| compound | symmetry | case | functional | remark | result | experiment |
|---|---|---|---|---|---|---|
| sodium bismuth titanium oxide NaBiTi2O6 | C2/c | - | optPBE-vdW | - | formation energy per atom -2.6 eV atom⁻¹ | - |
| Au8In2SnPbSb4 | Cmmm | shear strain of +1.5% between the [100] and [010] directions | DFT-r2SCAN | - | DOS within ~0.4 eV of E_F 0.413 states/eV per atom; strain-induced change in total energy 0.021 meV/atom; tangential stress 0.017 GPa | - |
| HfMn2Ga5 | I4/mmm | spins alternating (101) planes | DFT-r2SCAN | - | DOS within ~0.4 eV of E_F 0.588 states/eV per atom; max. atomic spin moment m_s 3.542 μ_B; energy relative to the FM-initialized state 278.4 meV per Mn atom | - |
| rhodium tin germanide Rh10SnGe5 | Pm | +1.5% (001) biaxial strain | DFT-r2SCAN | - | lattice constant a 5.620 angstrom; b-axis lattice constant 4.054 angstrom; c 10.26 angstrom; volumetric mass density 10.74 g/cm3; mean NN distance 2.457 angstrom; distance from tin to the closest atom in its first coordination shell 2.661 angstrom | - |
| CdSbS2Cl | C2/m | - | DFT-HSE06 | - | volume 25 Å3/atom | CdSbS2Cl (Pnma): volume = 23.80 Å³/atom (293 K, diffraction) |
| BaMn2NP | Cmcm | - | DFT-PBEsol | not the ground state | volume 15 Å3/atom | - |
| intermetallic La2Cu2PbSn | P-6m2 | +0.8% (0001) biaxial strain | DFT (LDA) | - | volume 24 Å3/atom | - |
| intermetallic Y3Pd2Al7 | R-3m | - | vdW-DF2 | - | DOS within ~0.4 eV of E_F 0.509 states/eV per atom | - |
| intermetallic NiRhPdGa | F-43m | -2% (001) biaxial strain | DFT-PBEsol | - | DOS within ~0.2 eV of E_F 1.149 states/eV per atom; mean Fermi speed 1.726 10⁵ m/s; degree of spin polarisation around E_F -60.59 %; max. atomic spin moment m_s 0.540 μ_B; spin-orbit-induced magnetic anisotropy energy (positive for an easy axis) 0.020 meV/atom; magnetocrystalline anisotropy energy per unit volume (positive values favor an easy axis) 0.243 MJ/m³ | - |
| magnesium zinc sulfide MgZn5S6 | C222 | -3% [001] uniaxial strain, lateral dimensions fixed | evGW0@PBEsol | - | strong optical absorption onset E_onset at 10 μm⁻¹ 5.108 eV; spectral reflectance at 589 nm 15.14 %; RI at 589 nm 2.274; extinction coefficient at 589 nm 0.000; RI at 193 nm 3.026; extinction coefficient at 193 nm 0.811 | - |
| chromium cobalt copper nitride CrCo2CuN | P4/mmm | - | DFT-r2SCAN | doubtful | formation energy per atom 0.0 eV atom⁻¹ | - |
| scandium titanium tin nitride Sc3TiSn2N2 | P3m1 | +1.6% (0001) biaxial strain | DFT-r2SCAN | - | theoretical energy gap 0.0 eV | - |